Computed values

chalcopyrite AgAlS2 in I-42d, (101) surface / DFT-r2SCAN / surface energy γ: 0.54 J m⁻²
Sc₃Mg₃Pd₂ in P6̄2m / DFT-r2SCAN / enthalpy of formation: -0.48 eV per atom
La₈Hf₁₅FeIr₁₆ in P4̄m2 / DFT-r2SCAN / theoretical density: 12.95 g cm⁻³ / energy above the convex hull of competing phases: 26 meV/atom / cohesive energy per atom: 7.00 eV per atom / DOS at E_F: 0.83 per eV per atom
hexagonal palladium silicide, Beᵢ / DFT-r2SCAN / effective volume of one added beryllium atom: 9.7 Å3 / change in total cell magnetisation on addition of one beryllium atom: 0.00 μ_B
LaPdIn in P-62m, neutral La vacancy / DFT-r2SCAN / change in total cell magnetization due to one vacancy: 0.00 μ_B
Mn4Ir7Ge6 in Im-3m, (211) surface / DFT-r2SCAN / WF: 4.58 eV
SrPd₄Si₄ in I4/m, (001) facet / DFT-r2SCAN (remark: on (001), next to Pd and Si) / r2SCAN dissociative adsorption energy of H₂ (adjacent fragments): 0.27 eV
ThPtGa in P6̄2m / DFT-r2SCAN / enthalpy of formation: -1.14 eV per atom
RuIn₃ in P4₂/mnm / DFT-HSE06 / calculated E_g: 0.56 eV
stannite CuZn2InS4 in I-42m / DD-r2SCANH with spin-orbit coupling / calculated E_g: 2.25 eV
Ba4MgSn11O16 in Pm / r2SCANh / calculated E_g: 2.53 eV
BiSnO₂Cl in Cmcm / DFT-HSE06 / calculated E_g: 1.93 eV
PbCd₂I₆ in R3̄ / r2SCAN+rVV10 / modulus of rigidity: 8 GPa / modulus of elasticity in tension: 21 GPa
orthorhombic lanthanum tantalate, (010) facet / DFT-r2SCAN / ionization potential (IP): 6.52 eV
HgBeTe₂ in I4̄2d, (110) facet / HSE06, as a correction to r2SCAN+rVV10 / ionization energy (HSE06): 5.41 eV / depth of the HSE06 conduction band edge below the vacuum level at the most stable surface: 3.52 eV
Ho4Zr3O12 in P-1 / G0W0 from r2SCAN (remark: 4f levels left out) / calculated G₀W₀ quasiparticle band gap: 6.44 eV
SmInO3 in Pnma / DFT-HSE06 (remark: 4f levels left out) / calculated min. direct gap: 4.25 eV / calculated SOC-corrected band gap: 4.24 eV [lab value: band gap 4.12 eV (orthorhombic perovskite, ceramic, diffuse reflectance spectroscopy), optical gap 4.12 eV (powder, diffuse reflectance)]
MnVO4 in Cmcm / r2SCAN+U / atomic volume: 11.8 A^3/atom
Al₁₂Si in Im3̄, (532) facet / DFT-r2SCAN / WF: 4.20 eV
Li₅GeP₃ in C2/c / DFT-r2SCAN / theoretical density: 2.23 g cm⁻³ / energy above the convex hull of competing phases: 64 meV/atom / cohesive energy per atom: 3.04 eV per atom / DOS at E_F: 0.09 per eV per atom [lab value: Li5GeP3 (CaF2 type, Fm-3m): density 2.18 g/cm³ (X-ray)]
HfTiC₂ in R3̄m / DFT-r2SCAN / net magnetization: 0.00 Bohr magnetons per atom
Sr₈CaHg₇S₁₆ in P1̄ / a fit to the RPA's screening (on r2SCAN's bands) / screening parameter: 1.24 Å⁻¹
BaCu₉Sn₄ in I4/mcm / DFT-r2SCAN / atomic volume: 16.8 A^3/atom
H-LaBO3 in P21/m / DFT-HSE06 / enthalpy of formation: -3.21 eV per atom